Relaxed structures from a DFT study of W on Hf's site in HfSiO4 (I41/amd)

They can include metastable forms and reference structures, such as a clean host or a free molecule. Learned potentials proposed many of the starting structures, and made any amorphous part.

A periodic cell (Hf15O64Si16W, charge -4), relaxed in HSE06 with forces of up to 0.11 eV/Å left:
96
Lattice="6.5812 -6.5812 5.9708 6.5812 6.5812 5.9708 -6.5812 -6.5812 5.9708" pbc="T T T"
O -1.202 -1.679 2.685
O 1.265 -1.679 2.685
Si 0.032 -1.667 3.729
Hf 3.362 1.688 3.711
O 3.344 -0.421 4.118
O 3.352 -2.852 4.16
O 0.032 -2.879 4.804
O 0.032 -0.459 4.81
Si 3.35 -1.617 5.215
Hf 0.032 -4.961 5.272
O -4.463 -4.983 5.621
O 4.526 -4.976 5.624
O -2.067 -4.899 5.641
O 2.131 -4.907 5.64
O 4.543 1.592 5.633
O 2.119 1.641 5.656
W 6.617 -1.378 6.065
O 2.122 -1.645 6.275
O 4.542 -1.579 6.305
Si -3.277 -4.92 6.713
Si 3.338 -4.922 6.715
Hf 0.032 -1.721 6.738
Si 3.34 1.63 6.712
Hf 6.613 4.865 6.694
O 0.028 -6.124 7.045
O 0.042 -3.773 7.103
O 6.612 -3.843 7.116
O 6.613 -6.257 7.193
O 6.615 0.373 7.202
O 6.613 2.845 7.215
O -3.4 -3.693 7.748
O -3.232 -6.133 7.783
O 3.302 -6.135 7.784
O 3.44 -3.697 7.755
O 3.333 0.435 7.802
O 3.352 2.851 7.781
Hf -3.214 -8.227 8.21
Hf 3.278 -8.226 8.212
Si 6.612 -4.991 8.213
Hf 3.389 -1.649 8.217
Si 6.614 1.615 8.239
Si 0.016 -5.02 8.311
O -1.183 -8.345 8.58
O 1.242 -8.306 8.584
O 1.245 -1.653 8.619
O -1.182 -1.646 8.618
O 5.299 -1.651 8.808
O 7.925 -1.646 8.806
O -1.332 -4.511 9.125
O 1.374 -4.577 9.156
O 5.402 -4.975 9.308
O 7.823 -4.976 9.308
O 5.391 1.614 9.307
O 7.836 1.614 9.308
O -0.039 -6.342 9.42
Hf 3.284 -4.897 9.687
Si 0.031 -1.666 9.716
Si 6.613 -1.663 9.699
Hf 3.309 1.647 9.707
Hf 9.918 1.647 9.707
Si 0.023 -7.977 9.755
O 3.289 -9.433 10.128
O 3.309 -7.002 10.091
O 3.274 -0.414 10.14
O 9.951 -0.413 10.142
O 3.31 -2.854 10.152
O 9.905 -2.851 10.152
O 0.037 -9.556 10.69
O 6.614 -2.88 10.805
O 0.033 -2.816 10.841
O 6.612 -0.452 10.799
O 0.031 -0.415 10.758
Si 3.299 -8.199 11.185
Hf 0.037 -5.315 11.204
Hf 6.615 -4.954 11.195
Si 3.313 -1.631 11.198
Si 9.91 -1.63 11.2
Hf 0.033 -11.486 11.251
O 2.108 -4.99 11.61
O 4.531 -4.938 11.63
O 4.525 -8.232 12.245
O 2.106 -8.155 12.274
O 2.126 -1.634 12.296
O 4.53 -1.635 12.259
O 8.694 -1.634 12.263
O 11.098 -1.635 12.296
Si 3.311 -4.951 12.687
Hf 6.611 -1.662 12.717
O 6.615 -6.177 13.099
O 6.62 -3.77 13.082
O 3.317 -6.148 13.775
O 3.293 -3.731 13.755
Hf 3.255 -8.231 14.187
Si 6.615 -4.962 14.179
O 5.383 -4.964 15.22
O 7.847 -4.965 15.219

A periodic cell (Hf15O64Si16W, charge +2), relaxed in DD-RSH-CAM with forces of up to 0.28 eV/Å left:
96
Lattice="6.5812 -6.5812 5.9708 6.5812 6.5812 5.9708 -6.5812 -6.5812 5.9708" pbc="T T T"
O -1.2 -1.647 2.648
O 1.2 -1.647 2.648
Si 0 -1.646 3.73
Hf 3.288 1.641 3.731
O 3.327 -2.853 4.159
O 3.327 -0.439 4.159
O 0 -2.846 4.813
O 0 -0.446 4.813
Hf 0.001 -4.94 5.223
Si 3.356 -1.646 5.218
O -4.51 -4.923 5.647
O -2.092 -4.936 5.635
O 2.092 -4.936 5.635
O 4.511 -4.923 5.647
O 2.093 1.643 5.635
O 4.511 1.63 5.647
O 2.181 -1.646 6.323
O 4.656 -1.646 6.263
Si -3.295 -4.932 6.716
Si 3.296 -4.932 6.717
Hf 0.001 -1.646 6.696
W 6.58 -1.646 6.711
Si 3.296 1.639 6.716
Hf 6.581 4.936 6.737
O 0 -6.145 7.12
O 6.582 -6.046 7.109
O 0 -3.725 7.132
O 6.582 2.754 7.108
O 6.582 -3.571 7.17
O 6.582 0.279 7.171
O -3.292 -6.135 7.797
O 3.292 -6.136 7.798
O -3.305 -3.717 7.786
O 3.305 -3.717 7.786
O 3.305 0.425 7.787
O 3.293 2.843 7.798
Hf -3.286 -8.227 8.214
Hf 3.286 -8.228 8.212
Si 0 -4.939 8.196
Si 6.582 -4.872 8.215
Hf 3.248 -1.647 8.239
Si 6.582 1.58 8.215
O 5.431 -1.647 8.508
O 7.732 -1.646 8.507
O -1.197 -1.646 8.62
O 1.198 -1.646 8.62
O -1.2 -8.228 8.665
O 1.201 -8.228 8.665
O -1.196 -4.947 9.286
O 1.197 -4.947 9.287
O 5.375 -4.9 9.275
O 7.788 -4.9 9.274
O 5.375 1.608 9.275
O 7.788 1.608 9.275
Si 0 -8.228 9.728
Hf 3.293 -4.94 9.701
Si 0 -1.647 9.702
Si 6.582 -1.646 9.677
Hf 3.292 1.648 9.702
Hf 9.87 1.648 9.703
O 3.255 -9.434 10.13
O 3.255 -7.021 10.13
O 3.302 -2.842 10.116
O 9.861 -2.843 10.116
O 3.303 -0.451 10.116
O 9.861 -0.45 10.116
O 6.582 -2.847 10.739
O 6.581 -0.446 10.739
O 0 -2.843 10.784
O 0 -0.449 10.784
O 0 -9.381 10.894
O 0 -7.074 10.894
Hf 0 -11.56 11.161
Si 3.226 -8.227 11.19
Hf 0 -4.895 11.161
Hf 6.582 -4.933 11.193
Si 3.293 -1.646 11.208
Si 9.87 -1.646 11.207
O 2.071 -4.951 11.617
O 4.489 -4.938 11.606
O 1.925 -8.227 12.235
O 4.401 -8.227 12.295
O 2.08 -1.646 12.272
O 4.499 -1.646 12.284
O 8.664 -1.646 12.283
O 11.083 -1.646 12.272
Si 3.286 -4.942 12.687
Hf 6.582 -1.646 12.689
O 6.581 -6.149 13.102
O 6.581 -3.729 13.09
O 3.276 -6.156 13.758
O 3.289 -3.739 13.768
Hf 3.334 -8.228 14.212
Si 6.582 -4.935 14.166
O 5.385 -4.926 15.257
O 7.777 -4.926 15.257

A periodic cell (Hf15O64Si16W, charge +1, net moment 1 μB), relaxed in DD-RSH-CAM with forces of up to 0.14 eV/Å left:
96
Lattice="6.5812 -6.5812 5.9708 6.5812 6.5812 5.9708 -6.5812 -6.5812 5.9708" pbc="T T T"
O -1.201 -1.643 2.65
O 1.202 -1.643 2.649
Si 0 -1.643 3.731
Hf 3.29 1.647 3.734
O 3.305 -2.848 4.152
O 3.304 -0.438 4.151
O 0 -2.844 4.813
O 0 -0.441 4.812
Hf 0.001 -4.932 5.217
Si 3.329 -1.643 5.222
O -4.498 -4.935 5.643
O -2.086 -4.935 5.638
O 2.086 -4.935 5.638
O 4.499 -4.934 5.644
O 2.086 1.649 5.638
O 4.5 1.647 5.644
O 2.131 -1.643 6.309
O 4.565 -1.643 6.284
Si -3.289 -4.935 6.716
Si 3.289 -4.935 6.717
Hf 0.001 -1.643 6.711
W 6.58 -1.641 6.717
Si 3.29 1.649 6.716
Hf 6.58 4.937 6.722
O 0 -6.146 7.124
O 6.582 -6.094 7.123
O 0 -3.729 7.139
O 6.582 -3.66 7.147
O 6.582 2.805 7.122
O 6.582 0.372 7.152
O -3.289 -6.138 7.795
O 3.289 -6.139 7.795
O -3.29 -3.727 7.789
O 3.29 -3.726 7.789
O 3.29 0.439 7.789
O 3.289 2.853 7.794
Hf -3.291 -8.225 8.214
Hf 3.292 -8.225 8.211
Si 0.001 -4.942 8.205
Si 6.581 -4.896 8.21
Hf 3.271 -1.643 8.206
Si 6.581 1.609 8.211
O 5.432 -1.646 8.506
O 7.731 -1.645 8.505
O -1.203 -1.642 8.624
O 1.204 -1.642 8.625
O -1.201 -8.223 8.668
O 1.202 -8.224 8.669
O -1.197 -4.958 9.293
O 1.197 -4.958 9.294
O 5.376 -4.92 9.28
O 7.787 -4.92 9.28
O 5.376 1.636 9.281
O 7.788 1.636 9.281
Si 0 -8.224 9.736
Hf 3.292 -4.935 9.701
Si 0 -1.642 9.701
Si 6.582 -1.643 9.668
Hf 3.293 1.649 9.699
Hf 9.871 1.649 9.702
O 3.277 -9.429 10.123
O 3.278 -7.019 10.123
O 3.315 -2.84 10.11
O 9.848 -2.84 10.109
O 3.316 -0.446 10.11
O 9.847 -0.445 10.11
O 6.581 -2.845 10.735
O 6.581 -0.441 10.734
O 0.001 -2.846 10.778
O 0.001 -0.44 10.779
O 0 -9.373 10.899
O 0.001 -7.074 10.899
Hf -0.001 -11.535 11.196
Si 3.253 -8.224 11.193
Hf -0.001 -4.913 11.195
Hf 6.582 -4.934 11.191
Si 3.3 -1.643 11.198
Si 9.863 -1.643 11.197
O 2.082 -4.934 11.614
O 4.496 -4.932 11.608
O 2.017 -8.224 12.256
O 4.45 -8.224 12.281
O 2.086 -1.642 12.264
O 4.504 -1.643 12.279
O 8.659 -1.642 12.278
O 11.077 -1.642 12.263
Si 3.292 -4.932 12.686
Hf 6.582 -1.643 12.686
O 6.581 -6.138 13.11
O 6.581 -3.72 13.097
O 3.291 -6.141 13.76
O 3.292 -3.729 13.765
Hf 3.311 -8.224 14.18
Si 6.582 -4.924 14.177
O 5.384 -4.909 15.265
O 7.779 -4.909 15.265

A periodic cell (Hf15O64Si16W, net moment 2 μB), relaxed in DD-RSH-CAM with forces of up to 0.15 eV/Å left:
96
Lattice="6.5812 -6.5812 5.9708 6.5812 6.5812 5.9708 -6.5812 -6.5812 5.9708" pbc="T T T"
O -1.209 -1.642 2.66
O 1.21 -1.642 2.661
Si 0 -1.637 3.727
Hf 3.285 1.643 3.727
O 3.333 -2.847 4.157
O 3.314 -0.438 4.163
O 0 -2.836 4.816
O 0.001 -0.433 4.799
Hf -0.001 -4.925 5.23
Si 3.349 -1.645 5.238
O -4.489 -4.953 5.634
O 4.489 -4.953 5.632
O -2.081 -4.933 5.646
O 2.082 -4.933 5.645
O 2.088 1.644 5.638
O 4.498 1.653 5.64
O 2.127 -1.649 6.303
O 4.555 -1.641 6.328
Si -3.292 -4.939 6.715
Si 3.292 -4.939 6.715
Hf -0.001 -1.644 6.703
Si 3.293 1.646 6.717
Hf 6.583 4.959 6.713
W 6.583 -1.535 6.869
O 0 -6.131 7.12
O 6.581 -6.115 7.145
O 0.001 -3.726 7.149
O 6.58 -3.683 7.086
O 6.582 0.491 7.129
O 6.581 2.875 7.132
O -3.295 -6.141 7.796
O 3.296 -6.14 7.796
O -3.287 -3.731 7.791
O 3.287 -3.732 7.791
O 3.315 0.435 7.784
O 3.283 2.849 7.795
Hf -3.282 -8.224 8.214
Hf 3.282 -8.223 8.217
Si 0 -4.945 8.212
Si 6.582 -4.877 8.184
Hf 3.277 -1.648 8.211
Si 6.582 1.687 8.22
O -1.201 -8.179 8.621
O 1.201 -8.176 8.62
O -1.203 -1.646 8.618
O 1.204 -1.646 8.618
O 5.403 -1.635 8.614
O 7.761 -1.638 8.614
O -1.2 -4.97 9.295
O 1.201 -4.971 9.294
O 5.379 -4.897 9.273
O 7.784 -4.896 9.274
O 5.375 1.667 9.289
O 7.788 1.668 9.29
Si 0.001 -8.283 9.71
Hf 3.297 -4.938 9.702
Si 0 -1.658 9.699
Si 6.581 -1.637 9.73
Hf 3.279 1.642 9.706
Hf 9.884 1.642 9.702
O 3.249 -9.429 10.128
O 3.268 -7.019 10.134
O 3.295 -2.85 10.116
O 9.869 -2.849 10.116
O 3.311 -0.448 10.112
O 9.852 -0.449 10.112
O 0.003 -9.619 10.541
O 0 -2.872 10.763
O 6.58 -2.842 10.788
O 0 -0.466 10.786
O 6.583 -0.426 10.778
O -0.001 -7.157 10.893
Hf 0.001 -11.516 11.179
Si 3.233 -8.226 11.208
Hf 0.002 -4.947 11.193
Hf 6.58 -4.933 11.185
Si 3.294 -1.647 11.196
Si 9.869 -1.647 11.197
O 2.084 -4.928 11.612
O 4.494 -4.937 11.611
O 2.027 -8.221 12.298
O 4.456 -8.23 12.273
O 2.088 -1.644 12.268
O 4.499 -1.647 12.27
O 8.664 -1.649 12.271
O 11.075 -1.644 12.269
Si 3.289 -4.935 12.688
Hf 6.58 -1.639 12.711
O 6.581 -6.15 13.069
O 6.583 -3.737 13.122
O 3.267 -6.147 13.755
O 3.299 -3.731 13.766
Hf 3.304 -8.229 14.178
Si 6.582 -4.966 14.174
O 5.359 -5.03 15.222
O 7.804 -5.032 15.22

A periodic cell (Hf15O64Si16W, charge -1, net moment 3 μB), relaxed in DD-RSH-CAM with forces of up to 0.11 eV/Å left:
96
Lattice="6.5812 -6.5812 5.9708 6.5812 6.5812 5.9708 -6.5812 -6.5812 5.9708" pbc="T T T"
O -1.229 -1.619 2.654
O 1.192 -1.62 2.655
Si -0.019 -1.62 3.717
Hf 3.279 1.671 3.723
O 3.286 -2.823 4.14
O 3.285 -0.416 4.141
O -0.019 -2.823 4.794
O -0.018 -0.417 4.794
Hf -0.019 -4.901 5.229
Si 3.305 -1.62 5.226
O -4.512 -4.913 5.629
O -2.104 -4.905 5.642
O 2.068 -4.904 5.641
O 4.474 -4.914 5.628
O 2.068 1.666 5.64
O 4.474 1.674 5.628
O 2.069 -1.62 6.279
O 4.481 -1.619 6.316
Si -3.315 -4.908 6.71
Si 3.278 -4.908 6.71
Hf -0.019 -1.62 6.697
Si 3.278 1.668 6.71
Hf 6.564 4.961 6.7
O -0.018 -6.099 7.141
O 6.563 -6.133 7.148
O -0.018 -3.695 7.113
O 6.562 -3.726 7.123
W 6.564 -1.62 7.059
O 6.564 0.487 7.122
O 6.562 2.893 7.148
O -3.314 -6.113 7.783
O 3.276 -6.113 7.784
O -3.321 -3.704 7.785
O 3.284 -3.704 7.785
O 3.283 0.465 7.785
O 3.276 2.873 7.784
Hf -3.3 -8.2 8.202
Hf 3.263 -8.2 8.205
Si -0.018 -4.889 8.206
Si 6.563 -4.918 8.205
Hf 3.261 -1.62 8.191
Si 6.563 1.679 8.205
O -1.226 -8.199 8.583
O 1.189 -8.201 8.582
O -1.22 -1.619 8.612
O 1.183 -1.62 8.612
O 5.317 -1.619 8.749
O 7.809 -1.621 8.75
O -1.238 -4.853 9.255
O 1.202 -4.852 9.255
O 5.359 -4.906 9.288
O 7.766 -4.905 9.289
O 5.359 1.665 9.288
O 7.766 1.667 9.289
Si -0.019 -8.202 9.687
Hf 3.264 -4.911 9.697
Si -0.018 -1.62 9.699
Hf 3.265 1.671 9.699
Hf 9.861 1.671 9.695
Si 6.562 -1.62 9.784
O 3.259 -9.405 10.111
O 3.258 -6.997 10.113
O 3.254 -2.828 10.116
O 9.873 -2.828 10.117
O 3.253 -0.411 10.117
O 9.871 -0.412 10.116
O -0.021 -9.51 10.581
O -0.018 -6.895 10.584
O -0.02 -2.826 10.771
O 6.562 -2.835 10.826
O -0.018 -0.414 10.772
O 6.564 -0.405 10.825
Hf -0.018 -11.441 11.177
Si 3.239 -8.201 11.197
Hf -0.017 -4.96 11.176
Hf 6.562 -4.92 11.198
Si 3.264 -1.619 11.185
Si 9.862 -1.62 11.186
O 2.07 -4.905 11.6
O 4.477 -4.917 11.612
O 4.476 -8.2 12.25
O 2.062 -8.202 12.286
O 2.068 -1.621 12.268
O 4.474 -1.62 12.252
O 8.652 -1.621 12.253
O 11.057 -1.619 12.269
Si 3.267 -4.913 12.681
Hf 6.562 -1.619 12.723
O 6.564 -6.124 13.082
O 6.562 -3.721 13.112
O 3.258 -6.117 13.756
O 3.269 -3.707 13.755
Hf 3.284 -8.201 14.159
Si 6.563 -4.931 14.176
O 5.343 -4.97 15.225
O 7.783 -4.968 15.226

A periodic cell (Hf15O64Si16W, charge -2, net moment 2 μB), relaxed in DD-RSH-CAM with forces of up to 0.16 eV/Å left:
96
Lattice="6.5812 -6.5812 5.9708 6.5812 6.5812 5.9708 -6.5812 -6.5812 5.9708" pbc="T T T"
O -1.193 -1.66 2.68
O 1.225 -1.659 2.669
Si 0.023 -1.659 3.744
Hf 3.309 1.645 3.742
O 3.302 -2.866 4.147
O 3.303 -0.452 4.147
O 0.025 -2.873 4.802
O 0.025 -0.445 4.802
Hf 0.014 -4.963 5.234
Si 3.315 -1.659 5.231
O -4.48 -4.941 5.648
O 4.491 -4.979 5.659
O -2.072 -4.937 5.66
O 2.091 -4.949 5.661
O 2.091 1.629 5.661
O 4.492 1.663 5.659
W 6.664 -1.658 6.178
O 2.097 -1.658 6.287
O 4.509 -1.659 6.301
Si 3.296 -4.952 6.734
Si -3.284 -4.939 6.73
Hf 0.029 -1.658 6.731
Si 3.296 1.634 6.733
Hf 6.6 4.922 6.748
O 0.038 -3.738 7.125
O 6.626 -3.743 7.097
O 6.625 0.425 7.097
O 6.586 -6.161 7.18
O 0.002 -6.139 7.171
O 6.586 2.843 7.18
O -3.277 -6.151 7.796
O 3.291 -6.154 7.813
O -3.293 -3.742 7.808
O 3.302 -3.75 7.808
O 3.304 0.431 7.807
O 3.29 2.836 7.812
Hf -3.249 -8.242 8.222
Hf 3.298 -8.24 8.236
Si 0.004 -4.919 8.227
Si 6.6 -4.899 8.205
Hf 3.386 -1.66 8.219
Si 6.6 1.581 8.205
O -1.175 -8.241 8.594
O 1.223 -8.239 8.645
O -1.189 -1.66 8.64
O 1.227 -1.659 8.641
O 5.271 -1.66 8.874
O 7.903 -1.658 8.852
O 1.216 -4.918 9.292
O 5.39 -4.914 9.291
O 7.799 -4.923 9.299
O -1.226 -4.819 9.254
O 5.389 1.597 9.291
O 7.799 1.605 9.3
Hf 3.298 -4.939 9.719
Si 0.018 -1.659 9.712
Si 6.594 -1.659 9.743
Hf 3.296 1.621 9.718
Hf 9.89 1.619 9.712
Si 0.027 -8.24 9.752
O 3.311 -9.448 10.13
O 3.312 -7.033 10.13
O 3.247 -2.882 10.16
O 9.923 -2.876 10.17
O 3.248 -0.436 10.16
O 9.924 -0.441 10.171
O -0.267 -9.649 10.571
O -0.27 -6.831 10.571
O 0.016 -2.852 10.807
O 0.015 -0.466 10.807
O 6.598 -2.866 10.851
O 6.597 -0.451 10.852
Hf -0.002 -11.547 11.225
Si 3.332 -8.24 11.209
Hf -0.001 -4.934 11.225
Hf 6.594 -4.936 11.205
Si 3.284 -1.659 11.206
Si 9.894 -1.659 11.223
O 2.102 -4.959 11.618
O 4.508 -4.962 11.631
O 4.562 -8.241 12.249
O 2.176 -8.24 12.319
O 2.095 -1.658 12.3
O 4.494 -1.659 12.274
O 8.691 -1.658 12.302
O 11.092 -1.66 12.309
Si 3.297 -4.961 12.7
Hf 6.585 -1.66 12.723
O 6.618 -6.161 13.095
O 6.585 -3.76 13.142
O 3.289 -6.157 13.779
O 3.303 -3.749 13.767
Hf 3.239 -8.239 14.215
Si 6.585 -4.98 14.198
O 5.355 -5.08 15.225
O 7.797 -4.982 15.263

A periodic cell (Hf15O64Si16W, charge -3, net moment 1 μB), relaxed in DD-RSH-CAM with forces of up to 0.50 eV/Å left:
96
Lattice="6.5812 -6.5812 5.9708 6.5812 6.5812 5.9708 -6.5812 -6.5812 5.9708" pbc="T T T"
O -1.216 -1.649 2.689
O 1.216 -1.649 2.689
Si 0 -1.649 3.742
Hf 3.31 1.656 3.736
O 3.33 -2.854 4.148
O 3.33 -0.445 4.148
O 0 -2.867 4.798
O 0 -0.431 4.798
Hf 0 -4.979 5.215
Si 3.341 -1.649 5.241
O -4.498 -4.913 5.648
O -2.091 -4.95 5.643
O 2.091 -4.95 5.643
O 4.498 -4.913 5.648
O 4.498 1.615 5.648
O 2.091 1.651 5.643
O 2.053 -1.649 6.228
O 4.48 -1.649 6.362
Si -3.295 -4.941 6.718
Si 3.295 -4.941 6.718
Hf 0 -1.649 6.698
Si 3.295 1.642 6.718
Hf 6.581 4.932 6.729
O 0 -6.136 7.125
O 6.581 -3.795 7.105
O 0 -3.737 7.114
O 6.581 0.497 7.105
O 6.581 -6.183 7.187
O 6.581 2.885 7.187
W 6.582 -1.649 7.382
O -3.301 -6.15 7.784
O 3.301 -6.151 7.784
O -3.267 -3.752 7.801
O 3.267 -3.752 7.801
O 3.267 0.454 7.801
O 3.3 2.852 7.784
Hf -3.275 -8.23 8.209
Hf 3.276 -8.23 8.209
Si 0 -4.931 8.201
Si 6.581 -4.94 8.216
Hf 3.248 -1.649 8.188
Si 6.581 1.642 8.216
O -1.207 -8.231 8.552
O 1.207 -8.231 8.552
O -1.179 -1.649 8.609
O 1.179 -1.649 8.609
O 4.996 -1.648 8.978
O 8.166 -1.649 8.978
O -1.219 -4.902 9.249
O 1.219 -4.902 9.249
O 5.371 -4.933 9.296
O 7.791 -4.933 9.296
O 5.371 1.636 9.296
O 7.792 1.636 9.296
Si 6.581 -1.649 9.59
Si 0 -8.23 9.66
Hf 3.272 -4.925 9.707
Si 0 -1.649 9.716
Hf 3.272 1.627 9.707
Hf 9.891 1.627 9.707
O 3.252 -9.435 10.119
O 3.251 -7.026 10.119
O 3.121 -2.894 10.184
O 10.042 -2.894 10.184
O 3.121 -0.404 10.184
O 10.042 -0.404 10.184
O 0 -9.546 10.537
O 0 -6.914 10.536
O 0 -2.859 10.786
O 6.581 -2.841 10.785
O 6.581 -0.457 10.785
O 0 -0.439 10.786
Hf 0 -11.436 11.194
Si 3.241 -8.23 11.212
Hf 0 -5.025 11.194
Hf 6.581 -4.9 11.186
Si 3.234 -1.649 11.191
Si 9.929 -1.649 11.191
O 2.083 -4.966 11.619
O 4.491 -4.93 11.614
O 4.528 -8.23 12.199
O 4.469 -1.649 12.232
O 8.693 -1.649 12.232
O 2.102 -8.23 12.332
O 2.073 -1.649 12.32
O 11.09 -1.649 12.32
Hf 6.582 -1.649 12.624
Si 3.286 -4.939 12.689
O 6.582 -6.142 13.084
O 6.582 -3.743 13.095
O 3.314 -6.128 13.771
O 3.281 -3.729 13.755
Hf 3.334 -8.23 14.159
Si 6.581 -4.948 14.172
O 5.362 -4.977 15.22
O 7.801 -4.977 15.22

A periodic cell (Hf15O64Si16W, charge -4, net moment 2 μB), relaxed in DD-RSH-CAM with forces of up to 0.11 eV/Å left:
96
Lattice="6.5812 -6.5812 5.9708 6.5812 6.5812 5.9708 -6.5812 -6.5812 5.9708" pbc="T T T"
O -1.196 -1.676 2.692
O 1.258 -1.676 2.692
Si 0.031 -1.666 3.734
Hf 3.36 1.686 3.71
O 3.343 -0.434 4.117
O 3.339 -2.849 4.154
O 0.033 -2.867 4.815
O 0.031 -0.46 4.804
Si 3.332 -1.625 5.212
Hf 0.033 -4.955 5.293
O -4.459 -4.977 5.616
O 4.523 -4.964 5.621
O 4.539 1.588 5.636
O -2.075 -4.907 5.653
O 2.139 -4.92 5.65
O 2.129 1.636 5.657
W 6.617 -1.367 6.094
O 2.115 -1.648 6.271
O 4.518 -1.57 6.29
Si -3.284 -4.92 6.713
Si 3.344 -4.922 6.715
Hf 0.033 -1.73 6.746
Si 3.342 1.629 6.713
Hf 6.613 4.883 6.69
O 0.024 -6.14 7.068
O 6.615 -3.861 7.106
O 0.047 -3.795 7.121
O 6.612 -6.258 7.206
O 6.612 0.442 7.234
O 6.615 2.877 7.23
O -3.397 -3.699 7.747
O -3.247 -6.128 7.782
O 3.319 -6.129 7.783
O 3.427 -3.704 7.757
O 3.34 0.443 7.803
O 3.352 2.846 7.775
Hf -3.228 -8.229 8.204
Hf 3.29 -8.227 8.207
Si 6.613 -4.994 8.21
Hf 3.395 -1.644 8.209
Si 0.009 -5.054 8.334
Si 6.614 1.656 8.262
O -1.189 -8.351 8.563
O 1.245 -8.293 8.571
O -1.176 -1.64 8.62
O 1.241 -1.647 8.621
O 5.305 -1.655 8.811
O 7.92 -1.646 8.811
O -1.332 -4.536 9.124
O 1.363 -4.625 9.172
O 5.409 -4.968 9.303
O 7.815 -4.971 9.305
O 7.83 1.648 9.33
O 5.399 1.65 9.331
O -0.064 -6.373 9.478
Si 0.017 -8.039 9.711
Hf 3.287 -4.9 9.687
Si 6.613 -1.658 9.703
Si 0.031 -1.645 9.712
Hf 3.312 1.644 9.707
Hf 9.917 1.645 9.708
O 3.299 -9.429 10.121
O 3.31 -7.013 10.094
O 3.282 -0.423 10.138
O 9.947 -0.421 10.142
O 3.303 -2.852 10.15
O 9.91 -2.848 10.151
O 0.048 -9.576 10.594
O 6.615 -2.87 10.805
O 0.036 -2.788 10.833
O 6.611 -0.455 10.802
O 0.031 -0.401 10.752
Hf 0.033 -11.463 11.224
Si 3.314 -8.209 11.184
Hf 0.044 -5.281 11.249
Hf 6.617 -4.957 11.191
Si 3.312 -1.634 11.193
Si 9.911 -1.633 11.196
O 2.119 -4.991 11.616
O 4.526 -4.941 11.631
O 4.532 -8.239 12.242
O 2.13 -8.149 12.261
O 2.132 -1.631 12.291
O 4.522 -1.639 12.251
O 8.702 -1.637 12.257
O 11.093 -1.634 12.291
Si 3.316 -4.953 12.69
Hf 6.611 -1.668 12.7
O 6.614 -6.175 13.09
O 6.624 -3.779 13.08
O 3.316 -6.141 13.777
O 3.294 -3.737 13.75
Hf 3.249 -8.228 14.18
Si 6.616 -4.97 14.17
O 5.384 -4.978 15.203
O 7.848 -4.985 15.2

A periodic cell (Hf15O64Si16W, charge -4, net moment 2 μB), relaxed in HSE06 with forces of up to 0.19 eV/Å left:
96
Lattice="6.5812 -6.5812 5.9708 6.5812 6.5812 5.9708 -6.5812 -6.5812 5.9708" pbc="T T T"
O -1.202 -1.676 2.688
O 1.263 -1.676 2.687
Si 0.031 -1.665 3.732
Hf 3.359 1.687 3.713
O 3.346 -0.427 4.116
O 3.342 -2.855 4.154
O 0.033 -2.872 4.815
O 0.031 -0.453 4.804
Si 3.337 -1.625 5.214
Hf 0.034 -4.956 5.286
O -4.464 -4.983 5.613
O 4.53 -4.97 5.619
O 2.133 -4.918 5.65
O 4.546 1.588 5.634
O -2.068 -4.904 5.652
O 2.121 1.636 5.655
W 6.617 -1.373 6.094
O 2.112 -1.647 6.274
O 4.528 -1.574 6.295
Si -3.284 -4.921 6.714
Si 3.345 -4.924 6.716
Hf 0.033 -1.729 6.746
Si 3.341 1.63 6.712
Hf 6.612 4.883 6.689
O 0.024 -6.142 7.068
O 0.048 -3.787 7.115
O 6.616 -3.834 7.102
O 6.612 -6.253 7.198
O 6.614 0.423 7.237
O 6.615 2.876 7.223
O -3.406 -3.693 7.747
O -3.243 -6.134 7.786
O 3.315 -6.136 7.788
O 3.433 -3.698 7.757
O 3.339 0.436 7.803
O 3.352 2.853 7.776
Hf -3.227 -8.229 8.203
Hf 3.288 -8.227 8.203
Si 6.613 -4.98 8.204
Hf 3.39 -1.644 8.211
Si 0.009 -5.045 8.334
Si 6.614 1.65 8.26
O -1.19 -8.356 8.567
O 1.246 -8.296 8.577
O 1.248 -1.653 8.621
O -1.184 -1.645 8.619
O 5.301 -1.655 8.801
O 7.923 -1.645 8.801
O -1.341 -4.521 9.12
O 1.371 -4.614 9.17
O 5.404 -4.962 9.303
O 7.821 -4.966 9.304
O 7.837 1.648 9.329
O 5.392 1.65 9.33
O -0.067 -6.365 9.481
Si 0.017 -8.038 9.728
Hf 3.288 -4.899 9.688
Si 0.031 -1.658 9.714
Si 6.612 -1.656 9.698
Hf 3.313 1.643 9.705
Hf 9.916 1.643 9.708
O 3.295 -9.435 10.12
O 3.307 -7.008 10.092
O 3.281 -0.417 10.136
O 9.948 -0.415 10.141
O 3.307 -2.857 10.15
O 9.905 -2.854 10.151
O 0.049 -9.589 10.598
O 6.615 -2.876 10.803
O 0.035 -2.808 10.838
O 0.031 -0.407 10.755
O 6.61 -0.444 10.799
Hf 0.033 -11.475 11.227
Si 3.31 -8.209 11.186
Hf 6.618 -4.954 11.192
Si 3.312 -1.634 11.195
Si 9.909 -1.632 11.197
Hf 0.044 -5.277 11.255
O 2.114 -4.991 11.614
O 4.535 -4.941 11.628
O 4.535 -8.239 12.245
O 2.12 -8.152 12.268
O 2.125 -1.63 12.293
O 4.53 -1.636 12.255
O 8.693 -1.634 12.26
O 11.1 -1.633 12.292
Si 3.318 -4.952 12.689
Hf 6.611 -1.666 12.696
O 6.614 -6.183 13.088
O 6.624 -3.771 13.081
O 3.318 -6.147 13.778
O 3.294 -3.73 13.752
Hf 3.254 -8.228 14.184
Si 6.616 -4.972 14.17
O 5.38 -4.981 15.206
O 7.853 -4.988 15.204
